Simulation summary

## FeTi2O2(PO4)2 (space group P21/c, No. 14)
PBEsol+DMFT at 600 K, paramagnetic results
maximum DMFT instantaneous local moment √⟨m_z²⟩: 3.88 μ_B
largest long-lived local moment along one axis in paramagnetic DMFT: 3.90 μ_B
paramagnetic DFT+DMFT gap: 1.5 eV

## ZnMnS2 (space group P3m1)
r2SCAN+DMFT at 600 K, paramagnetic results
maximum DMFT instantaneous local moment √⟨m_z²⟩: 4.76 μ_B
largest long-lived local moment along one axis in paramagnetic DMFT: 4.73 μ_B
paramagnetic DFT+DMFT gap: 2.75 eV

## nickel(II) orthosilicate spinel
PBEsol+DMFT at 600 K, paramagnetic results
maximum DMFT instantaneous local moment √⟨m_z²⟩: 1.91 μ_B
largest long-lived local moment along one axis in paramagnetic DMFT: 1.88 μ_B
paramagnetic DFT+DMFT gap: 5.6 eV

## paramontroseite vanadium dioxide (space group Pnma, No. 62)
r2SCAN+DMFT at 600 K, paramagnetic results
maximum DMFT instantaneous local moment √⟨m_z²⟩: 1.56 μ_B
largest long-lived local moment along one axis in paramagnetic DMFT: 0.69 μ_B
paramagnetic DFT+DMFT gap: 0.0 eV
observed: VO2 (monoclinic): band gap = 0.7 eV (semiconducting phase below 67 C)

## cubic perovskite strontium manganite
PBEsol+DMFT at 600 K, paramagnetic results
maximum DMFT instantaneous local moment √⟨m_z²⟩: 3.12 μ_B
largest long-lived local moment along one axis in paramagnetic DMFT: 2.92 μ_B
paramagnetic DFT+DMFT gap: 1.44 eV
observed: SrMnO3 (4H hexagonal perovskite, P63/mmc): band gap = 2.5 eV (film, UV-Vis transmission)

## YNiO3 (space group Pnma)
r2SCAN+DMFT at 600 K, paramagnetic results
maximum DMFT instantaneous local moment √⟨m_z²⟩: 1.36 μ_B
largest long-lived local moment along one axis in paramagnetic DMFT: 0.61 μ_B
energy gap from paramagnetic DMFT: 0.0 eV

## SrCu3Mn4O12 (space group Im-3)
PBEsol+DMFT at 600 K, paramagnetic results
maximum DMFT instantaneous local moment √⟨m_z²⟩: 3.14 μ_B
largest long-lived local moment along one axis in paramagnetic DMFT: 2.95 μ_B
paramagnetic DFT+DMFT gap: 1.51 eV

## Ni5(SeO3)4Br2 (space group P-1, No. 2)
PBEsol+DMFT at 600 K, paramagnetic results
maximum DMFT instantaneous local moment √⟨m_z²⟩: 1.92 μ_B
largest long-lived local moment along one axis in paramagnetic DMFT: 1.89 μ_B
paramagnetic DFT+DMFT gap: 4.5 eV

## Cs7Ni4F15 (space group P21/c, No. 14)
r2SCAN+DMFT at 600 K, paramagnetic results
maximum DMFT instantaneous local moment √⟨m_z²⟩: 1.95 μ_B
largest long-lived local moment along one axis in paramagnetic DMFT: 1.94 μ_B